Crystal  Symmetry  Case  Functional  Remark  Result  experiment
MnFe$_{2}$CoNi$_{8}$ intermetallic  No. 12  +1% [100] uniaxial strain  DFT-PBE  -  density of states within about 0.4 eV of the Fermi energy 0.874 states/eV per atom; spin polarization near the Fermi level -39.08 %; largest local magnetic moment (spin contribution) 3.206 μB; strain energy 0.884 meV/atom; σ$_{uniaxial}$ (tensile > 0) 2.524 GPa  -
As$_{2}$Ge$_{2}$Te$_{5}$  No. 164  -  TASK  -  theoretical E$_{gap}$ 0.24 eV  -
anatase HfO2  I41/amd  -  DFT (LDA)  -  cell volume per atom 13.5 Å³/atom  HfO2 (P21/c): volume 11.53 Å³/atom (diffraction)
defect chalcopyrite mercury gallium selenide  -  ε$_{biax}$ = -3% in the (110) plane, all other strains zero  WC  -  theoretical E$_{gap}$ 1.03 eV  unstrained HgGa2Se4 (I-4): band gap 1.95 eV (single crystal, photoelectric measurements)
cadmium manganese selenide CdMn$_{3}$Se$_{4}$  No. 164  pressurized to 1.5 GPa  RPBE  doubtful: the gap is so narrow that the bands may be crossed or inverted  theoretical E$_{gap}$ 0.14 eV  -
CsCl-type cesium iodide  -  -  GW (G0W0 from LDA)  -  theoretical E$_{gap}$ 5.46 eV  band gap 6.1 eV (300 K, Tl-activated scintillator)
W$_{3}$Mo$_{5}$ intermetallic  No. 35  -  rSCAN  -  density of states within about 0.2 eV of the Fermi energy 0.549 states/eV per atom  -
rubidium sodium lead chloride RbNaPb$_{2}$Cl$_{6}$  No. 123  pressurized to 6 GPa  MACE-MPA-0 (machine-learned potential)  -  cell volume per atom 30.1 Å³/atom  -
zirconium tungsten carbide Zr$_{4}$WC$_{5}$  No. 166  biaxially strained by -1% in the (0001) plane  PET-OMAD-S (machine-learned potential)  -  cell volume per atom 11.9 Å³/atom  -
zinc-blende ZnS  -  -  DFT-PBE  -  cell volume per atom 20.2 Å³/atom  volume 19.09 Å³/atom (diffraction)
germanium carbide  No. 166  pressurized to 4.5 GPa  PBE+D3(BJ)  -  m$_{h}$* (harmonic average over directions) 0.753 m₀  -
BaAl2ZrO6  Imm2  -  MACE-MPA-0 (machine-learned potential)  -  cell volume per atom 11.3 Å³/atom  -